Computed values

[DFT (PBEsol)] D022 NbAl3 (I4/mmm), +2.25% biaxial strain in the (001) plane: lowest q = 0 optical phonon frequency ν_opt (minus sign if imaginary) = 168.8 cm⁻¹
[PET-OMat-S (machine-learned potential)] Pb2ZnS2Se (P-3m1): lowest q = 0 optical phonon frequency ν_opt (minus sign if imaginary) = -52.98 cm⁻¹
[PET-OMat-S (machine-learned potential)] RbInBr4 (P21/c): lowest q = 0 optical phonon frequency ν_opt (minus sign if imaginary) = -25.96 cm⁻¹
[GFN1-xTB (tight binding)] SnSi₄CGe₄ (R3m, No. 160): lowest q = 0 optical phonon frequency ν_opt (minus sign if imaginary) = -91.76 cm⁻¹
[DFT (PBEsol)] zirconium diselenide (ZrSe₂), ultrathin sheet: lowest q = 0 optical phonon frequency ν_opt (minus sign if imaginary) = 107.5 cm⁻¹
[PET-OMat-S (machine-learned potential)] MgNiO2 (R-3m): lowest q = 0 optical phonon frequency ν_opt (minus sign if imaginary) = 225.7 cm⁻¹
[PET-MAD-S 1.6 (machine-learned potential)] AlIn₅P₆ (P3m1, No. 156): lowest q = 0 optical phonon frequency ν_opt (minus sign if imaginary) = 35.33 cm⁻¹
[PET-OMAD-S (machine-learned potential)] Lu₂Rb₃P₃ (R3̄m, No. 166): lowest q = 0 optical phonon frequency ν_opt (minus sign if imaginary) = -41.41 cm⁻¹
[optB88-vdW] tetragonal TlInTe2 (I4/mcm): lowest q = 0 optical phonon frequency ν_opt (minus sign if imaginary) = 21.26 cm⁻¹
[DFT (PBEsol)] AgYOS (P3m1, No. 156): lowest q = 0 optical phonon frequency ν_opt (minus sign if imaginary) = -80.55 cm⁻¹
[PET-OMat-S (machine-learned potential)] WNb₂Ta₂B₅ (R3̄m, No. 166): lowest q = 0 optical phonon frequency ν_opt (minus sign if imaginary) = 96.11 cm⁻¹
[DFT (PBEsol)] Ti3GeO8 (Cmmm): lowest q = 0 optical phonon frequency ν_opt (minus sign if imaginary) = -115.8 cm⁻¹
[PBE+D3(BJ)] wurtzite gallium antimonide (P6₃mc, No. 186): lowest q = 0 optical phonon frequency ν_opt (minus sign if imaginary) = 34.41 cm⁻¹
[DFT (PBEsol)] gallium(II) telluride (GaTe), ultrathin sheet: lowest q = 0 optical phonon frequency ν_opt (minus sign if imaginary) = 43.85 cm⁻¹
[PET-OMat-S (machine-learned potential)] CuAgNi (P3m1, No. 156): lowest q = 0 optical phonon frequency ν_opt (minus sign if imaginary) = 80.39 cm⁻¹
[r2SCAN meta-GGA] MgGaAlSe4 (I-4): lowest q = 0 optical phonon frequency ν_opt (minus sign if imaginary) = 83.07 cm⁻¹, one-third of the trace of the high-frequency dielectric tensor = 5.343, orientationally averaged refractive index in the long-wavelength limit = 2.312, birefringence Δn (ne − no) = 0.058
[DFT-LDA] SnPbSc₂O₆ (R3̄, No. 148): lowest q = 0 optical phonon frequency ν_opt (minus sign if imaginary) = 64.28 cm⁻¹
[DFT (PBEsol)] PtCo (Pmma, No. 51): lowest q = 0 optical phonon frequency ν_opt (minus sign if imaginary) = 74.66 cm⁻¹
[PET-OMat-S (machine-learned potential)] PdAuIn8 (C222): lowest q = 0 optical phonon frequency ν_opt (minus sign if imaginary) = 32.15 cm⁻¹
[PET-OMat-S (machine-learned potential)] WNbMo2 (C2/m): lowest q = 0 optical phonon frequency ν_opt (minus sign if imaginary) = 139.0 cm⁻¹
[PET-MAD-S 1.6 (machine-learned potential)] Ti₃TaSi₄ (Pmmm, No. 47): lowest q = 0 optical phonon frequency ν_opt (minus sign if imaginary) = 45.49 cm⁻¹
[DFT-LDA] disilicon dinitride oxide (Si₂N₂O) (Cmc2₁, No. 36), -2.4% uniaxial strain along [100]: lowest q = 0 optical phonon frequency ν_opt (minus sign if imaginary) = 175.4 cm⁻¹, one-third of the trace of the high-frequency dielectric tensor = 3.376, orientationally averaged refractive index in the long-wavelength limit = 1.837 [expt.: unstrained Si2N2O (Cmc21): refractive index 1.74 (at 589 nm, least principal value)]
[DFT (PBE)] AlGaInN₃ (P3m1, No. 156): lowest q = 0 optical phonon frequency ν_opt (minus sign if imaginary) = 88.05 cm⁻¹
[rVV10] α-BeCl2 (Ibam), -2% biaxial strain in the (100) plane: lowest q = 0 optical phonon frequency ν_opt (minus sign if imaginary) = 76.01 cm⁻¹